Computed values

Crystal & Symmetry & Case & experiment & Theory & Remark & Result \\
\hline
(001)-oriented SnGeSi surface & No. 12 & H-capped slab of thickness 10.6 Å & - & GGA-PBE & - & electron affinity χ 3.96 eV \\
ordered Sb₂Se₁.₅Te₁.₅ & No. 2 & neutral vacant Sb site (Va_{Sb}) (next to 2 Se and 4 Te), 30-atom cell, μ_i = μ_i(pure element) & - & PBE+D3(BJ) & - & ΔE_f 1.48 eV \\
(110)-oriented CsCl-type cesium iodide surface & - & film 16.5 angstroms in thickness & - & GGA-PBE & - & average distance from each atom to its closest neighbor 4.001 Å; vertical distance between the film's topmost and bottommost nuclei 13.19 Å; separation of the closest pair of atoms 3.965 Å \\
TaSiC2 & R3m & - & - & AM05 & doubtful: the average over energy may be far from the value at the Fermi level itself, and can even change the other way & DOS within ~0.4 eV of E_F 0.345 states/eV per atom \\
(010)-oriented monoclinic KO₃Cl surface & No. 11 & film 5.6 angstroms in thickness & bulk KO3Cl (P21/m): band gap = 8.0 eV (reflection and photoemission yield spectra) & r²SCAN & - & computed electronic band gap 6.21 eV \\
ordered Sn₀.₅Ge₀.₅Se & No. 11 & 2D form, 1-layer-thick film & - & PET-OMAD-S (machine-learned potential) & doubtful: it includes the strain energy of another functional's geometry & ΔE_f -0.24 eV/atom \\
Bi2Se3 & Pnma & (100) surface, 5.8 Å film & bulk Bi2Se3 (phase not stated): band gap = 0.3 eV (direct) & HSE06 & - & computed electronic band gap 1.53 eV \\
ordered Hg₀.₅Zn₀.₅F₂ & - & film, in (100) orientation,, ~10 Å thick ({110} of the parent tetragonal lattice), outermost F replaced by Cl & - & HSE06@PBE & - & ionization potential (IP) 7.93 eV \\
(010)-oriented Ga₃PAs₂ surface & No. 44 & film 18.0 angstroms in thickness & - & HSE06 & - & computed direct band gap 1.822 eV \\
FeCoNi2B4 & Pm & Al substituting for Fe, 1 in 4 & - & r²SCAN & - & DOS within ~0.4 eV of E_F 0.402 states/eV per atom \\
(112̄0)-oriented GaLiAsI surface & No. 160 & film 8.3 angstroms in thickness & - & PBE+D3 & - & electron affinity χ 3.72 eV \\
(110)-oriented α-tungsten surface & - & film 6.7 angstroms in thickness & - & vdW-DF-cx & - & DOS within ~0.2 eV of E_F 0.900 states/eV per atom \\
ordered PbS₀.₈Te₀.₂ & No. 12 & - & - & GGA-PBE & - & computed direct band gap 0.591 eV \\
WSiGe & No. 59 & - & - & GGA-PBE & - & volume per atom 14.5 Å³ per atom \\
InGa2Al5N8 & P-42m & Sn substituting for Al (site 2 of 2), 1 in 10 & - & PBE+D3 & doubtful: it includes the strain energy of another functional's geometry & ΔE_sub 5.24 eV \\
(001)-oriented B1 zirconium carbide surface & - & film 14.1 angstroms in thickness & ZrC (Fm-3m): work function = 3.8 eV & GGA-PBE & - & work function 3.97 eV \\
(112̄0)-oriented Fe₃Ge₂ surface & No. 187 & film 7.9 angstroms in thickness & - & GGA-PBEsol & - & magnetic moment 1.12 μ_B/atom \\
ordered In₀.₂₅Ga₀.₂₅Al₀.₅P & No. 6 & neutral Al-on-In antisite defect (Al_{In}), 32-atom cell, μ_i = μ_i(pure element) & - & GGA-PBE & doubtful: it includes the strain energy of another functional's geometry & ΔE_f -1.12 eV \\
CdI2-type iron(II) iodide & - & - & ordered moment = 3.7 μB (for Fe) & LDA & - & DOS within ~0.2 eV of E_F 1.264 states/eV per atom; mean carrier speed at the Fermi energy 0.864 10⁵ m/s; spin polarization around the Fermi energy -97.66 %; highest spin magnetic moment among all atomic sites 3.249 μB \\
stishovite (SiO2) & P42/mnm & (001) surface, 8.1 Å film & SiO2 (phase not stated): mean surface energy = 0.287 J/m² (surface free energy in vacuo) & PBE+D3(BJ) & doubtful: it includes the strain energy of another functional's geometry & γ_surf 2.94 J m⁻² \\
InNbScC & No. 186 & - & - & LDA & - & DOS within ~0.4 eV of E_F 0.397 states/eV per atom \\
VZrN₂ & No. 164 & -4.5% biaxial strain in the (0001) plane, indexed on the ordered cell & - & r2SCAN+SOC & - & DOS within ~0.4 eV of E_F 0.521 states/eV per atom \\
ZnSnSe₂ & No. 160 & - & - & PBEsol+D3 & - & ΔE_f -0.34 eV/atom \\
ordered GaP₀.₅Sb₀.₅ & No. 26 & - & - & MACE-MPA-0+D3(BJ) (machine-learned potential) & - & ΔE_f -0.24 eV/atom \\
(100)-oriented tetragonal strontium hafnate surface & No. 140 & film 5.7 angstroms in thickness & - & GGA-PBE & - & electron affinity χ 1.61 eV \\
Bi₃SbSeTe₅ & No. 6 & 2D form, 1-layer-thick film & - & HSE06@PBE & - & computed electronic band gap 1.38 eV \\
LiGaS2 & - & (11-20) film, about 8 Å thick (on the ordered crystal's own axes), with Te for the outermost S & - & PBE0@PBE & - & electron affinity χ 3.39 eV \\
(010)-oriented lead sulfite surface & No. 11 & film 5.3 angstroms in thickness & - & r2SCAN+rVV10 & - & electron affinity χ 2.65 eV \\
diamond cubic silicon & - & neutral Si vacancy (Va_{Si}), 32-atom cell, μ_i = μ_i(pure element) & Si (Fd-3m): vacancy formation energy = 3.6 eV (error 0.5 eV) & SCC-DFTB (tight binding) & doubtful & ΔE_f 4.49 eV \\
(110)-oriented 3C-silver surface & - & film 8.5 angstroms in thickness & - & LDA & doubtful & DOS within ~0.2 eV of E_F 0.322 states/eV per atom \\
MgSn₂O₃ & No. 67 & 2D form, 2-layer stack & - & rev-vdW-DF2 & - & electron affinity χ 3.75 eV \\
PbSnCa₄O₈ & No. 10 & - & - & GGA-PBEsol & - & alloy formation enthalpy from the Pbam parent compounds Ca₂PbO₄ and Ca₂SnO₄ 3.420 meV per atom \\